alpha-tungsten monoboride
functional: AM05
formation energy: -0.5 eV per atom
expt.: formation enthalpy -66.1 kJ/mol, or -0.343 eV/atom (tetragonal, 298 K)

CRe2 (P6_3/mmc, #194)
functional: optB88-vdW
formation energy: -0.1 eV per atom

double perovskite Ba2EuO6Sb
functional: r²SCAN
formation energy: -2.7 eV per atom

alpha-caesium chloride
functional: r2SCANh
formation energy: -2.3 eV per atom
expt.: formation enthalpy -442.9 kJ/mol (compiled standard enthalpy)

Ba2InSe5Sm (Cmc2_1, #36)
functional: RPBE
formation energy: -1.6 eV per atom

Ce3Ga3Ge2O10S3 (P-62c, #190)
functional: r²SCAN
formation energy: -2.4 eV per atom

Sc5Sn3 (P63/mcm)
functional: PET-OMat (a learned potential that was trained on PBE), at its own relaxed structure and not DFT's
formation energy: -0.7 eV per atom

dibarium titanate (P2_1/c, #14)
functional: vdW-DF3-opt2
formation energy: -3.2 eV per atom
expt.: formation enthalpy -2243 kJ/mol

spodumene (AlLiO6Si2)
functional: r2SCAN+D4
formation energy: -3.1 eV per atom
expt.: formation enthalpy -3055 kJ/mol, or -3.166 eV/atom (α-spodumene)

GaY (Cmcm, #63)
functional: GGA-PBEsol
formation energy: -0.7 eV per atom
expt.: formation enthalpy -140 kJ/mol (powder, high-temperature direct synthesis calorimetry)

Ga2Ru (Fddd, #70)
functional: BLYP
formation energy: -0.2 eV per atom
expt.: formation enthalpy -123 kJ/mol (give or take 0.017, by direct synthesis calorimetry)

tetragonal magnesium difluoride
functional: r2SCANh
formation energy: -3.9 eV per atom
expt.: formation enthalpy -3.8839 eV/atom (sellaite, 298.15 K)

zinc orthosilicate-I
functional: SCAN
formation energy: -2.3 eV per atom
expt.: formation enthalpy -1636.7 kJ/mol (298 K)

β-CdTeO3 (Pnma)
functional: revPBE+D3
formation energy: -1.1 eV per atom
expt.: CdTeO3 (amorphous): formation enthalpy -618 kJ/mol

AlB2-type niobium diboride
functional: PET-MAD (a learned potential that was trained on r2SCAN), at its own relaxed structure and not DFT's
formation energy: -0.8 eV per atom
expt.: formation enthalpy -59 kcal/mol, or -0.853 eV/atom (298 K)

CeB4 (P4/mbm)
functional: r2SCAN-L
formation energy: -0.7 eV per atom

hexagonal cadmium monosulfide
functional: BEEF-vdW
formation energy: -0.7 eV per atom
expt.: formation enthalpy -161.9 kJ/mol (single crystal, 298 K)

B2 thallium monobromide
functional: PBE+D3
remark: D3 may have made this false
formation energy: -0.9 eV per atom
expt.: formation enthalpy -172 kJ/mol, or -0.891 eV/atom (298 K)

CGeV2 (P6_3/mmc, #194)
functional: revTPSS
formation energy: -0.6 eV per atom

L12 Pt3Y (Pm-3m, #221)
functional: revPBE+D3
formation energy: -1.0 eV per atom
expt.: formation enthalpy -347.6 kJ/mol (direct synthesis calorimetry)

AlNiY (P-62m, #189)
functional: LAK
formation energy: -0.5 eV per atom

beta-cadmium diphosphide (P4_32_12, #96)
functional: revPBE
formation energy: -0.2 eV per atom

O'3-sodium nickel dioxide (C2/m, #12)
functional: RPBE
formation energy: -1.0 eV per atom

In4Te3 (Pnnm)
functional: r2SCANh
formation energy: -0.4 eV per atom
expt.: formation enthalpy -235.5 kJ/mol, or -0.3487 eV/atom (powder, 298.15 K, bomb calorimetry of the reaction with Te to InTe)

tolbachite (copper dichloride)
functional: r2SCAN0
formation energy: -0.9 eV per atom
expt.: formation enthalpy -220.1 kJ/mol (298 K)

vacancy-ordered double perovskite cesium hexabromostannate(IV) (Fm-3m, #225)
functional: HSE06, corrected for spin-orbit coupling
formation energy: -1.4 eV per atom

CdEuGeSe4 (Ama2, #40)
functional: PBE+D3
formation energy: -0.9 eV per atom

Ba3Er2P4S16 (Pbcn, #60)
functional: rVV10
formation energy: -1.2 eV per atom

Cu2Sc (I4/mmm, #139)
functional: PET-OMATPES (a learned potential that was trained on r2SCAN), at its own relaxed structure and not DFT's
formation energy: -0.2 eV per atom

BiCu3S3 (P2_12_12_1, #19)
functional: GGA-PBE
formation energy: -0.2 eV per atom
expt.: formation enthalpy -209.9 kJ/mol (298 K, EMF)

C16 Zr2Ni (I4/mcm)
functional: GGA-PBE
formation energy: -0.3 eV per atom
expt.: formation enthalpy -93.5 kJ/mol (by direct synthesis calorimetry)

AsS2Tl (P2_1/c, #14)
functional: RPBE
remark: it relaxed far from the starting structure
formation energy: -0.3 eV per atom